First-principles data

DFT (r2SCAN) gives C-type Yb2O3 a cell volume per atom of 14.1 Å³ per atom. Measurements on Yb2O3 (Ia-3) find a volume of 14.18 Å³/atom (diffraction).